DFT results

Within r²SCAN+D3(BJ)+SOC, substitutional Sc on the Cu site in CuSiO3 (space group Pmma) (25% Sc substitution) (remark: not the ground state; doubtful: the moment doesn't fit the electron count, so bands are partly filled on this k-mesh) is found to have a net spin moment of the cell of 1.219 μB, a largest spin moment on one atom of 0.645 μB and a largest orbital moment on one atom, in size of 0.025 μB.
The (001) surface of Fe3N2 (space group Pnma) (22.0 Å film) was studied in SevenNet-l3i5 (machine-learned potential), where its surface energy equals 1.35 J/m².
Substitutional Sn on the In site in TiVInC (space group P-3m1) (substituted fraction x = 1/8) was studied in PBEsol, where its substitution energy equals -0.16 eV.
MgTaVO6 (space group Cm) was studied in PBEsol, where its elastic Debye temperature equals 348.7 K.
Sn substituting for Pd (site 2 of 2) in D022 TaPd3 (space group I4/mmm) (1 in 27) was studied in LDA (remark: doubtful: it includes the strain energy of another functional's geometry), where its substitution energy equals 1.29 eV.
Substitutional S on the Br site (next to 2 In and 4 K) in K4InBr5 (space group I4/m) (substituted fraction x = 1/20) was studied in r²SCAN, where its lattice constant a equals 10.40 Å, its lattice constant c equals 6.572 Å, its mean distance from the doped site to its 6 nearest neighbours equals 3.055 Å and its change in volume per atom equals -1.735 %.
TiHf2NbC4 (space group R3m) was studied in HSEsol, where its calculated band gap equals 0.00 eV.
Within PBEsol, Sr2CuSb (space group I4/mmm) is found to have an elastic constant C44 of 20.86 GPa, a Poisson's ratio (Hill average) of 0.244, a longitudinal speed of sound in a polycrystal of 3.668 km/s, a transverse speed of sound in a polycrystal of 2.135 km/s and an elastic Debye temperature of 229.8 K.
Within r²SCAN, a neutral Al-on-Pt antisite in Ru2Pt2NiAl5 (space group P4/mmm) (40-atom supercell) is found to have a density of states within about 0.4 eV of the Fermi level of 0.350 states/eV per atom.
Within BEEF-vdW, CsRbAg2Br6 (space group I-4m2) is found to have a density of states within about 0.4 eV of the Fermi level of 0.301 states/eV per atom and an energy of mixing from RbAgBr3 and CsAgBr3 in the I4/m structure of 2.093 meV/atom.
Y2NiZn (space group Fm-3m) was studied in TM, where its density of states within about 0.4 eV of the Fermi level equals 0.724 states/eV per atom.
Within r²SCAN, Au substituting for Ni in Ni3In (space group P63/mmc) (1 in 18) is found to have a density of states within about 0.4 eV of the Fermi level of 0.832 states/eV per atom and a largest spin moment on one atom of 0.382 μB.
A thin (110)-oriented layer of ScIrGa2 (~8 Å thick, indexed on the ordered crystal's axes, outermost Sc replaced by Y) was studied in PBEsol, where its mean distance to the nearest neighbour equals 2.541 Å, its height between the outermost atoms equals 6.809 Å and its distance from a replaced site to the nearest atom of the rest of the film equals 2.755 Å.
Within r²SCAN+rVV10, a 2D form of ordered W0.4Mo0.6S2 (space group Cm) (2L) (remark: doubtful) is found to have an ionization potential of 5.65 eV.
A thin (010)-oriented layer of NaGaO2 (film thickness ~7 Å) was studied in HISS, where its ionization potential equals 7.53 eV.
Substitutional S on the O site in VOF2 (space group Pnn2) (substituted fraction x = 1/8) was studied in r²SCAN, where its net spin moment of the cell equals 8 μB and its largest spin moment on one atom equals 1.159 μB.
Within r²SCAN, SnSi3CGe3 (space group R3m) is found to have a lattice constant a of 3.831 Å, a lattice constant c of 37.63 Å, a density of 4.508 g/cm³, a mean distance to the nearest neighbour of 2.241 Å and a shortest distance between two atoms of 1.893 Å.
A sheet of Sn2InSbTe5 (space group P21) (2 layers) was studied in rVV10 (remark: doubtful: differences from other cells or methods may come from unequal k-meshes, smearings or other settings), where its hole mass (harmonic mean over directions) equals 0.180 m_e.
HfN(10-10) surface (space group P6_3/mmc) (8.1 Å thick film) was studied in r²SCAN, where its mean distance to the nearest neighbour equals 2.206 Å, its distance between the film's outermost nuclei equals 6.791 Å and its shortest distance between two atoms equals 2.170 Å.
Substitutional Ag on the Sn site in KSn2I5 (space group Fmmm) (substituted fraction x = 1/8) was studied in HSE06, where its substitution energy equals 1.53 eV.
Within HSE06, CdHg2SeTe2(010) surface (space group Cmc2_1) (11.7 Å thick film) is found to have a calculated smallest direct gap of 1.316 eV.
Within PBEsol+D3, the (11-20) surface of In3Al2PSb4 (space group R3m) (4.4 Å film) is found to have an ionization potential of 5.02 eV.
Co2Pd2Ni(110) surface (space group I4mm) (7.4 Å thick film) was studied in r²SCAN, where its work function equals 4.69 eV.
Within Stillinger-Weber (force field), ordered Cd0.125Hg0.125Zn0.75Te0.875Se0.125 (space group Cm) is found to have a transverse speed of sound in a polycrystal of 1.838 km/s and an elastic Debye temperature of 200.1 K.
Within AM05, ordered CdAs0.75P1.25 (space group P1) (remark: doubtful: it includes the strain energy of another functional's geometry) is found to have an energy of formation of -0.05 eV per atom.
When EuTl3 (Pm-3m) is measured, the volume is 26.26 Å³/atom (diffraction). Within MACE-MPA-0 (machine-learned potential), EuTl3 (space group Pm-3m) is found to have a volume of 30.0 Å³ per atom.
In2AlN2As(100) surface (space group Imm2) (9.2 Å thick film) was studied in HSE06, where its electron affinity equals 4.34 eV.
Within HSEsol+SOC, a thin (100)-oriented layer of CaZn2AlSi (~12 Å thick ({100} of the parent tetragonal lattice), outermost Ca replaced by Sr) is found to have a calculated band gap of 0.00 eV.
Within rVV10, substitutional Nb on the Mo site in W2MoSe2Te4 (space group P-6m2) (substituted fraction x = 1/4) (remark: doubtful) is found to have a substitution energy of -1.00 eV.
Within DD-RSH-CAM, CsH4MnO2F4 (space group C2/c) (remark: doubtful) is found to have a calculated widest gap near the Fermi level of 9.003 eV.
Within LDA, InBiO4 (space group Cmmm) is found to have a calculated band gap of 0.00 eV.
Within rMS-RPBEl, Pb2FeTaO6(100) surface (space group I4/m) (8.4 Å thick film) (remark: not the ground state) is found to have a net moment of 0.50 μB per atom.